BiSbSTe$_2$ (R3m), free-standing 2D crystal, 1 layer thick by PBE+D3(BJ) => calculated minimum vertical band gap 1.155 eV
ordered Al$_{0.25}$In$_{0.75}$As (P$\bar{4}$3m) by GGA-PBEsol => lattice parameter a 5.982 angstrom
YPd2Sb2 (P4/nmm), (100) surface, 8.9 Å film by GGA-PBE => calculated energy band gap 0.00 eV
Al$_4$SiO$_8$(001) slab (C2/m), t$_{film}$ = 14.8 Å by GGA-PBEsol => valence band maximum below the vacuum level 6.61 eV
ZrTi$_2$VC$_2$N$_2$ (P2/m) by MACE-MPA-0 (machine-learned potential) => K$_0$ 268 GPa
ordered Sn$_{0.125}$Si$_{0.875}$ (P3m1) by r²SCAN => lattice parameter a 3.922 angstrom, c-axis length 13.04 angstrom
InS (P6$_3$/mmc) by PET-OMAD-S+D3(BJ) (machine-learned potential) => volume per atom 24.7 Å3/atom; vs experiment: InS (Pnnm): volume 23.29 Å³/atom (diffraction)
ordered Al$_{0.75}$In$_{0.25}$ (Pm$\bar{3}$m) by GGA-PBEsol => volume per atom 18.5 Å3/atom